Calculated properties

niobium indium carbide MAX phase (P6₃/mmc)
functional: DFT-r2SCAN
volume: 15.8 Å3/atom

Cr₃H₆KO₁₄S₂ (R-3m)
functional: r2SCAN+U
volume: 10.0 Å3/atom

rock-salt GaP (Fm-3m)
functional: DFT-r2SCAN
volume: 16.8 Å3/atom
expt.: GaP (F-43m): volume = 20.24 Å³/atom (diffraction)

B₂C₃Th₃ (P2/m)
functional: DFT-r2SCAN
volume: 16.2 Å3/atom

MgTi4Co5 (R-3m)
functional: DFT-PBEsol
volume: 12.7 Å3/atom

monoclinic LiO₂Y
functional: DFT-r2SCAN
volume: 13.0 Å3/atom
expt.: volume = 12.87 Å³/atom (diffraction)

As₂Ni₂SrZr (P6₃/mmc)
functional: r2SCAN+rVV10
volume: 18.3 Å3/atom

AsCd₂Ge₂P₃ (C2)
functional: DFT-r2SCAN
volume: 23.1 Å3/atom

BaGe₂ (barium digermanide) (Pnma)
functional: r2SCAN+rVV10
volume: 29.9 Å3/atom
expt.: BaGe2 (I41/amd): volume = 27.93 Å³/atom (diffraction)

LiO₂Ta (P6₃/mmc)
functional: DFT-r2SCAN
volume: 9.5 Å3/atom

CuSbSe (Pnma)
functional: optB86b-vdW
volume: 25.0 Å3/atom

CuGeLi (P4/nmm)
functional: DFT-r2SCAN
volume: 15.8 Å3/atom

beta-Y2Si2O7 (C2/m)
functional: DFT-r2SCAN
volume: 13.0 Å3/atom
expt.: volume = 12.91 Å³/atom (100 K, diffraction)

Y4Rh7As6 (Im-3m)
functional: DFT-r2SCAN
volume: 17.2 Å3/atom

LaLi₂O₇Ta₂ (I4/mmm)
functional: DFT-r2SCAN
volume: 12.0 Å3/atom
expt.: volume = 12.25 Å³/atom (diffraction)

Ba₂CuO₆Te (I4/mmm)
functional: DFT-HSE06
volume: 13.6 Å3/atom
expt.: Ba2CuO6Te (I4/m): volume = 13.50 Å³/atom (diffraction)